Computed values

When Bi2Se3 (tetradymite, R-3m) at ambient pressure is measured, the band gap is 0.27 eV (298 K). HSE06 hybrid DFT predicts that rhombohedral Bi2Se3 (space group R-3m) (under an applied pressure of 3 GPa) has a computed direct gap Eg,dir of 0.384 eV. PBE+D3(BJ) gives WMo3S3Se5 (space group P3m1) (-3.6% biaxial strain in the (0001) plane) a computed direct gap Eg,dir of 1.284 eV. vdW-DF-cx predicts that CaH12O6Br2 (space group P321) (-0.5% uniaxial strain along [0001]) has a computed direct gap Eg,dir of 4.341 eV. PW91 gives an isolated sheet of SnGeSe2 (under an in-plane biaxial strain of +1.2%) (remark: doubtful: the k-points may have missed a band edge, or a crossing of bands) a computed direct gap Eg,dir of 1.301 eV. As measured, unstrained SiO2 (P42/mnm) has an optical gap of 8.75 eV (single crystal, 290 K, optical absorption threshold). HSE06@PBE predicts that SiO2 (space group C2) (-1.5% biaxial strain in the (001) plane) has a computed direct gap Eg,dir of 7.548 eV. HSE06@PBE predicts that PbZnSe2 (space group R3m) (under an applied pressure of 4.5 GPa) has a computed direct gap Eg,dir of 1.984 eV. GW (G0W0 from PBE) gives CsAu3PCl (space group P3m1) a computed direct gap Eg,dir of 1.127 eV. In experiments on unstrained GeBi4Te7 (layered, alternating Bi2Te3 quintuple and GeBi2Te4 septuple layers, PbBi4Te7 type, P-3m1), the band gap is 0.17 eV (single crystal, 23 K, ARPES). WC predicts that GeBi4Te7 (space group P-3m1) (under uniaxial strain of -1.5% in the [0001] direction) has a computed direct gap Eg,dir of 0.319 eV. RPBE predicts that In2AlAs3 (space group P3m1) has a computed direct gap Eg,dir of 0.354 eV. GW (G0W0 from PBE) gives CuAu-ordered GaAlN2 a computed direct gap Eg,dir of 4.322 eV. When Al0.5In0.5P (alloy, F-43m) is measured, the smallest direct gap is 2.61 eV (film, 6e+17 carriers per cm³, p-type cladding layer in laser structure, photoreflectance). HSE06@PBE gives InAlP2 (space group P3m1) (under biaxial strain of +1% in the (0001) plane, other dimensions fixed) a computed direct gap Eg,dir of 1.945 eV. HSEsol gives HfSn3O8 (space group P2) (in the unit cell of HfTi3O8) a computed direct gap Eg,dir of 4.714 eV. GW (G0W0 from PBEsol) gives ZrSiO4 (space group F-43m) a computed direct gap Eg,dir of 7.120 eV. PBE+D3 predicts that Ge3Si3N8 (space group Pm) (ε_biax = -1% in the (010) plane) has a computed direct gap Eg,dir of 3.802 eV. DFT (PBEsol) gives Sr-åkermanite (Sr2MgSi2O7) a computed direct gap Eg,dir of 4.784 eV. DFT-LDA gives Sn4S3Se5 (space group Cm) (ε_biax = -1% in the (100) plane) a computed direct gap Eg,dir of 0.639 eV. HSE03 gives CsCuS2 (space group Cmcm) a computed direct gap Eg,dir of 1.804 eV. HSE06 hybrid DFT gives Hf3ZrO8 (space group Amm2) a computed direct gap Eg,dir of 6.183 eV. In the lab, SiC (cubic, F-43m) shows a smallest direct gap of 6.0 eV (300 K). DFT (PBEsol) predicts that 6H-SiC (P63mc starting geometry (form 2)) has a computed direct gap Eg,dir of 3.016 eV. Measurements on In3Al2P5 (alloy, P63mc) find a band gap of 2.23 eV (nanostructure, 300 K, photoluminescence). HSEsol predicts that In3Al2P5 (space group R3m) (+2.4% uniaxial strain along [0001]) has a computed direct gap Eg,dir of 1.784 eV. GLLB-SC predicts that MoSSe (space group P3m1) has a computed direct gap Eg,dir of 1.088 eV. MS2 predicts that MgCdZnSe3 (space group P3m1) (in the unit cell of MgCdZnS3) has a computed direct gap Eg,dir of 1.748 eV. rev-vdW-DF2 predicts that Zn4HfSiO8 (space group I-4) has a computed direct gap Eg,dir of 2.564 eV. HSE06 hybrid DFT predicts that an isolated sheet of In2GaAlSe6 (under an in-plane biaxial strain of +3%) has a computed direct gap Eg,dir of 1.948 eV. GW (G0W0 from PBE) predicts that Ge3Si (space group P63mc) (remark: doubtful: the step to a band edge, which was taken from another method's bands, may not hold here) has a computed direct gap Eg,dir of 0.812 eV. B3LYP gives Rb2AuCuO2 (space group C2/m) a computed direct gap Eg,dir of 2.651 eV. Experiment gives unstrained CrSi2 (P6222) a smallest direct gap of 0.67 eV (optical absorption). DFT-LDA gives C40 CrSi2 (under uniaxial strain of -1.2% in the [0001] direction) a computed direct gap Eg,dir of 0.475 eV. HSE06@PBE gives SnGe6SeTe6 (space group Cm) (under uniaxial strain of +4.5% in the [100] direction, other dimensions fixed) a computed direct gap Eg,dir of 0.744 eV. HSE06 hybrid DFT gives PbTiO3 (space group P4mm) (+3.6% biaxial strain in the (100) plane) a computed direct gap Eg,dir of 3.484 eV. DFT-LDA gives SrPbAsI (space group Pmm2) (at 1.5 GPa) (remark: doubtful: the gap is so narrow that the bands may be crossed or inverted) a computed direct gap Eg,dir of 0.945 eV. DFT (PBEsol) gives Hf2SnSiO8 (space group I-4m2) (ε_biax = -1.5% in the (110) plane) a computed direct gap Eg,dir of 3.610 eV. As measured, Sn3N4 (Fd-3m) has a band gap of 1.6 eV (powder, soft X-ray absorption and emission spectroscopy). DFT (PBEsol) predicts that Sn3N4 (space group I-43d) has a computed direct gap Eg,dir of 0.295 eV.